First-principles data

gallium aluminum oxide GaAlO3 (R32), -3.6% equibiaxial strain in (10-10), other strain components zero
functional: HSE06@PBE
calculated energy gap: 6.27 eV
experimental value: GaAlO3 (alloy, R-3c): band gap = 6.45 eV (film, XPS energy-loss onset)

ordered Mg0.5Zn0.5O (P3m1)
functional: GW (G₀W₀@PBE)
calculated energy gap: 3.46 eV
experimental value: Mg0.5Zn0.5O (alloy, P63mc): band gap = 4.5 eV (film)

ordered Sn0.125Si0.375Ge0.5 (I-42m), [001], [110] shear strain component = +2.4%
functional: HSE06@PBE
calculated energy gap: 0.87 eV

cadmium manganese sulfide CdMn4S5 (R-3m), -0.75% (0001) biaxial strain
functional: PW91
calculated energy gap: 0.00 eV

palladium ruthenium silicide PdRuSi (P-62m), +2% (0001) biaxial strain
functional: WC
calculated energy gap: 0.00 eV

barium strontium tin oxide Ba2SrSn3O9 (P-3m1)
functional: DFT-PBE
remark: doubtful
calculated energy gap: 0.53 eV

magnesium copper zinc oxide MgCuZn4O6 (P3m1)
functional: DFT-PBEsol
calculated energy gap: 0.00 eV

PbHfO3 (R3m), +2% biaxial strain in the (0001) plane
functional: DFT-HSE06
calculated energy gap: 4.07 eV
experimental value: unstrained PbHfO3 (perovskite, Pbam): band gap = 3.4 eV (optical measurement)

RuNiCu2 intermetallic (P4/mmm)
functional: WC
calculated energy gap: 0.00 eV

CaHI (P6_3/mmc)
functional: PBE0@PBE
calculated energy gap: 4.38 eV

barium tungsten fluoride BaWF6 (Fm-3m)
functional: DFT-PBE
calculated energy gap: 0.00 eV

Ga3P2As (P3m1), at the lattice parameters of In3P2As
functional: HSE06+D3(BJ)
calculated energy gap: 0.34 eV

Sr3Ru2O7 (I4/mmm)
functional: SCAN
calculated energy gap: 0.00 eV

BiSbTe3 (R3m), +1.5% uniaxial strain along [11-20]
functional: revPBE+D3(BJ)
remark: doubtful: the gap is so narrow that the bands may be crossed or inverted
calculated energy gap: 0.07 eV

ordered Si0.125Ge0.875 (P-43m)
functional: WC
calculated energy gap: 0.00 eV

magnesium mercury zinc telluride MgHg3ZnTe5 (Cm), at the lattice parameters of MgCd3ZnTe5
functional: HSE06@PBE
calculated energy gap: 0.90 eV

TiNbMo2 (Imm2), +1.6% biaxial strain in the (001) plane
functional: DFT (LDA)
calculated energy gap: 0.00 eV

1T-SnSe2 (P-3m1), [1-100], [0001] shear strain component = +1.8%
functional: HSE06@PBE
calculated energy gap: 1.23 eV
experimental value: unstrained SnSe2 (P-3m1): band gap = 1.0 eV

PdAg4Cd2Au intermetallic (R-3m)
functional: DFT-PBE
calculated energy gap: 0.00 eV

ordered Si0.5Ge0.5O2 (Cmmm)
functional: DFT-r2SCAN
calculated energy gap: 3.42 eV

bismuth telluride Bi2Te3, isolated sheet
functional: DFT-r2SCAN
calculated energy gap: 1.25 eV

ordered Si0.5Ge0.5 (Imm2)
functional: GW (G₀W₀@PBE)
calculated energy gap: 0.96 eV
experimental value: Si0.5Ge0.5 (alloy, amorphous): optical gap = 1.43 eV (film, hydrogenated a-Si,Ge:H, about 50 at.% Ge, magnetron sputtered, Tauc plot)

GaAl2BN4 (Pmm2)
functional: DFT (LDA)
calculated energy gap: 2.04 eV

Ti6ZnSn intermetallic (P-6m2), +0.5% (11-20) biaxial strain
functional: DFT-HSE06
calculated energy gap: 0.00 eV

VPtNi intermetallic (Imm2), ε = +2% along [100], all other strain components zero
functional: DFT-PBEsol
calculated energy gap: 0.00 eV

InAu7O4 (C2/m)
functional: HSE06@PBE
calculated energy gap: 1.02 eV

Ru11Rh intermetallic (Amm2), +2.4% (010) biaxial strain
functional: DFT-r2SCAN
calculated energy gap: 0.00 eV

ordered Zr0.75Hf0.25O2 (P-4m2)
functional: GW (G₀W₀@PBE)
calculated energy gap: 5.69 eV

Ti2STe2Se, isolated sheet, in-plane εxx = εyy = +0.5%
functional: DFT (LDA)
calculated energy gap: 0.00 eV

niobium arsenide NbAs (I4_1md), +2% equibiaxial strain in (110), other strain components zero
functional: DFT (LDA)
calculated energy gap: 0.00 eV
experimental value: unstrained NbAs (I41md): band gap = 0 eV (metallic, no gap)

KInClBr (P4mm), +2% equibiaxial strain in (100), other strain components zero
functional: DFT-PBEsol
calculated energy gap: 2.43 eV

Al8Te3Se3S2 (P3m1)
functional: PBE+D3(BJ)
calculated energy gap: 0.67 eV